calcite-type GaBO3 in R-3c, no. 167 by HSE06 hybrid DFT -> theoretical band gap 6.31 eV
BaNb7O9 in P4/mmm, no. 123, neutral V_O defect by r2SCAN meta-GGA -> change of the net moment by a vacancy 0.00 μB
Mn2Pt6B in Fm-3m, no. 225, (311) face by r2SCAN meta-GGA -> surface energy 1.90 J/m2
LuNiRu in Imma, no. 74, (121) face, spin-restricted by r2SCAN meta-GGA -> surface energy 2.05 J/m2
Gd3Y5O12 in R-3, no. 148, face: (0 0 1) by r2SCAN meta-GGA -> mean surface energy of the equilibrium shape 1.03 J/m², share of the equilibrium shape on its main form of face 75 %, flatness of the equilibrium shape 1, elongation of the equilibrium shape 1, sphericity of the equilibrium shape 0.85, formation energy of a 5 nm particle -3.675 eV per atom
RbCuTe3 in P21/c, no. 14 by r²SCAN+rVV10 -> net magnetic moment 0.00 μB/atom
Sr6Mn3FeO14 in Amm2, no. 38 by r2SCAN meta-GGA (remark: the magnetic order is undecided) -> net magnetic moment 0.29 μB/atom
Cd2SnSiP4 in I-4, no. 82 by HSE06 hybrid DFT -> theoretical band gap 1.98 eV
NiSi in Pmmn by r2SCAN meta-GGA -> volume 11.3 Å³/atom; vs measured: NiSi (Pnma): volume 12.15 Å³/atom (diffraction)
FeB-type HfSi in Pnma, no. 62 by r²SCAN+rVV10 -> formation energy -0.88 eV/atom; vs measured: formation enthalpy -142 kJ/mol (298 K)
Cs3GeSe3 in C2/c, no. 15 by DD-RSH-CAM with spin-orbit coupling -> theoretical band gap 3.43 eV
NiAs-type MnSb in P63/mmc, no. 194, (10-11) face by r2SCAN meta-GGA -> work function 4.06 eV
MnNi6Zn in P4/mmm, no. 123 by r2SCAN meta-GGA -> energy of the cheapest swap of two unlike atoms 0.11 eV
HfSnO4 in P2/c, no. 13 by r²SCAN+rVV10 -> net magnetic moment 0.00 μB/atom
Ti3InN in Pm-3m by r2SCAN meta-GGA -> shear modulus 68 GPa, Young's modulus 177 GPa
C40 TaSi2 in P6222, no. 180, (0001) face by r2SCAN meta-GGA -> surface energy 2.51 J/m2
Heusler Zr2TiAl by r2SCAN meta-GGA -> formation energy -0.24 eV/atom
La3YO6 in R-3 by an estimate of Ce³⁺'s light (r²SCAN+U ΔSCF and a learned potential's force constants, scaled to measurement) -> estimated energy of Ce³⁺'s 5d-4f emission 2.83 eV
MAX-phase Ta2GaC by DFT (PBEsol) -> formation energy -0.59 eV/atom
TiZn2Ge in P4/mmm, (111) surface by DFT (PBEsol) -> work function 4.54 eV
olivine FePO4 by r²SCAN+U -> density 3.64 g/cm³, energy above competing phases -22 meV/atom; vs measured: density 3.69 g/cm³ (η, crystal structure)
Ti3Mo3B4 in Amm2, no. 38, (131) face by r2SCAN meta-GGA -> surface energy 3.18 J/m2
MoBe8Sn4Si3P16 in I-4, no. 82 by r2SCAN meta-GGA (remark: the magnetic order is undecided) -> net magnetic moment 0.06 μB/atom
Hf16Ti16C32O in Cm, no. 8, spin-restricted by r2SCAN meta-GGA -> density 9.10 g/cm³, cohesive energy 7.51 eV/atom, states at Fermi level 0.155 per eV per atom
CdAl4As4S in R3m by DD-r²SCANH with spin-orbit coupling -> theoretical band gap 2.45 eV
Ru2Sn3 in I-42m, no. 121 by r2SCAN meta-GGA -> bulk modulus 106 GPa
MgBeSn2As4 in I-4 by r²SCAN+rVV10 -> bulk modulus 62 GPa
In2SnTe in I-42d, no. 122 by r2SCAN meta-GGA -> shear modulus 17 GPa, Young's modulus 44 GPa
Hf2ZrSb in I-4 by r2SCAN meta-GGA -> net magnetic moment 0.00 μB/atom
cubic SrF2 in Fm-3m, no. 225, spin-restricted by r2SCAN meta-GGA -> volume 16.2 Å³/atom; vs measured: SrF2 (Fm-3m): volume 16.26 Å³/atom (diffraction)
Ba2MoO5 in P1, no. 1 by r2SCAN meta-GGA -> depth of the self-trapped hole's level 1.56 eV, hole self-trapping energy 0.70 eV, depth of the level of a hole self-trapped on O 1.56 eV
Al2Se3 in Cc, no. 9 by DD-RSH-CAM with spin-orbit coupling -> theoretical band gap 3.48 eV; vs measured: band gap 3.1 eV